Computed values

CsNaTl6Sr12O16 in P3m1 by DFT-HSE06 => calculated band gap with spin-orbit coupling 2.76 eV
La2TeO6 in P212121 by DFT-HSE06 => calculated least direct gap 5.09 eV, calculated band gap with spin-orbit coupling 5.01 eV [experiment: band gap = 4.3 eV (powder, diffuse reflectance), optical gap = 4.3 eV (roughly, at an unstated temperature, from a diffuse-reflectance Tauc plot, on a powder)]
B7O2N5F2 in P21 by r2SCAN+rVV10 => bulk modulus 52 GPa
HgTiO3 in C2/c by DFT-r2SCAN => volume 13.7 Å³/atom
Cs3Mg2ZnAs3 in C2/m by r2SCAN+rVV10 => volume 29.2 Å³/atom
Bi3CrGeVO12 in P2_1/m by DFT-r2SCAN => calculated band gap 2.13 eV
LiCa2Os3 in P6_3/mmc by DFT-r2SCAN => density 10.13 g/cm³, cohesive energy 4.97 eV/atom, states at Fermi level 0.356 per eV per atom
Pb3Al4O9 in Cmm2 by a calculation of effective masses (r2SCAN on HSE06's structure, without spin-orbit coupling) => distance from the electrons' edge to the other spin's 0.00 eV, electrons' distance to the next band at their edge 0.53 eV, holes' least distance to the next band, among the states near their edge 0.11 eV, hole mass in the lightest direction 1.46 mₑ, hole mass in the heaviest direction 4.87 mₑ, distance from the holes' edge to the other spin's 0.00 eV
Li7VAs4 in C2/c by r2SCAN+rVV10 => shear modulus 30 GPa, Young's modulus 73 GPa
MgCr2N3 in P-3m1 by DFT-r2SCAN => magnetic moment 0.00 μB/atom
Zr2(OH)2C in R-3m by r2SCAN+D4 => density 5.24 g/cm³, states at Fermi level 0.19 per eV per atom
orthorhombic InS in Pnnm by DFT-PBEsol => formation energy -0.53 eV/atom [experiment: formation enthalpy = -138.1 kJ/mol (298.15 K)]